Calculated properties

With r2SCAN, we obtain for CsAgSiTe3 (P2221) a bulk modulus of 26 GPa. With r2SCAN, we obtain for CaNb2CN2 (P-3m1) an energy above competing phases of -18 meV/atom and a states at Fermi level of 0.18 per eV per atom. With HSE06, we obtain for LaAlO3 (Imma) (temperature: 300, grain: 20) a lattice thermal conductivity along c at 300 K by the Boltzmann equation in HSE06 of 10.41 W/(m K). In experiments on LaAlO3 (R-3c), the thermal conductivity is 11.5 W/(m K) (295 K, dc heated bar). With r2SCAN, we obtain for the (301) surface of BaSiC (P2) a surface energy of 0.62 J/m2. Calculations on the (150) surface plane of Cu$_3$AlGeS$_5$ (Cc, No. 9) with r2SCAN (remark: may be polar) yield a surface energy of 0.60 J/m2. Calculations on the (010) surface of BaAg8 (Cmcm) with PBEsol yield a surface energy of 0.81 J/m2. Calculations on the (001) surface plane of nickel dichromate (P2$_1$/c, No. 14) with r2SCAN+U yield a surface energy of 0.30 J/m2. Calculations on CsB$_3$Se$_5$ (P2$_1$/c, No. 14) with r2SCAN yield a bulk modulus of 28 GPa. Calculations on SiB$_4$CP$_4$ (R3m, No. 160) with r2SCAN yield a volume of 11.5 Å³/atom. With r2SCAN, we obtain for cubic antiperovskite Ca$_3$GeO (Pm$\bar{3}$m, No. 221) (temperature: 300, doping: 18) a conductivity mass with 10¹⁸ electrons per cm³ at 300 K of 0.12 mₑ, a complexity factor with 10¹⁸ electrons per cm³ at 300 K of 3.4, a peak power factor with electrons at 300 K for 10 fs of 4.6 μW/(cm K²), a peak power factor with electrons at 300 K for 10 fs along the best axis of 4.6 μW/(cm K²), a conductivity mass with 10¹⁸ holes per cm³ at 300 K of 0.11 mₑ and a complexity factor with 10¹⁸ holes per cm³ at 300 K of 5.0. Calculations on CsRbBi2 (P21/c) with r2SCAN yield a magnetic moment of 0.00 μB/atom. With r2SCAN+rVV10, we obtain for Hg$_2$Cd$_2$GeS$_6$ (Cc, No. 9) a formation energy of -0.48 eV/atom. Calculations on calcite-type gallium borate (R$\bar{3}$c, No. 167) (temperature: 300) with r2SCAN yield a lattice thermal conductivity in its best direction at 300 K by the Boltzmann equation in r2SCAN of 17.50 W/(m K), a mean lattice thermal conductivity with one isotope of each element at 300 K by the Boltzmann equation in r2SCAN of 17.45 W/(m K), a share of the heat-carrying phonons' scattering that is by four-phonon collisions at 300 K by the Boltzmann equation in r2SCAN of 2.9 %, a free path beyond which half of the heat is carried at 300 K by the Boltzmann equation in r2SCAN of 38.9 nm, a lattice thermal conductivity along a at 300 K by the Boltzmann equation in r2SCAN of 16.93 W/(m K) and a lattice thermal conductivity along b at 300 K by the Boltzmann equation in r2SCAN of 16.93 W/(m K). Calculations on MgIn (Fd$\bar{3}$m, No. 227) with r2SCAN yield a volume of 23.4 Å³/atom. Measurements on MgIn (P4/mmm) find a volume of 23.03 Å³/atom (diffraction). Calculations on Na$_{12}$Sr$_2$Ca(CN$_2$)$_9$ (P$\bar{3}$m1, No. 164) with r2SCAN yield a density of 2.39 g/cm³, an energy above competing phases of 16 meV/atom and a cohesive energy of 4.82 eV/atom. With r2SCAN, we obtain for Y$_3$InBi$_4$ (Pm$\bar{3}$m, No. 221) a volume of 31.9 Å³/atom.